Simulation summary

PBEsol run on VTaGe₄ (C2/m) finished: atomic volume = 15 A^3/atom
LDA run on Zr2AuZn (P4/mmm) finished: atomic volume = 18 A^3/atom
r2SCAN run on ordered Sc₀.₄Ga₀.₄Al₀.₂N (R3m) finished: atomic volume = 10 A^3/atom
LDA run on Zn₃In₂O₆ (R3m), -1.5% biaxial strain parallel to (0001) finished: atomic volume = 12 A^3/atom
LDA run on ordered Ga₀.₅Al₀.₅As (P2₁/m) finished: atomic volume = 23 A^3/atom
PBEsol run on SrCuSn (P6₃/mmc) finished: atomic volume = 26 A^3/atom
rSCAN run on InAs (P63/mmc) finished: atomic volume = 23 A^3/atom [observed: InAs (F-43m): volume 27.79 Å³/atom (diffraction)]
PBEsol run on MgAg₂SiSe₄ (I4̄2m), uniaxially strained by +3% along [001] finished: atomic volume = 25 A^3/atom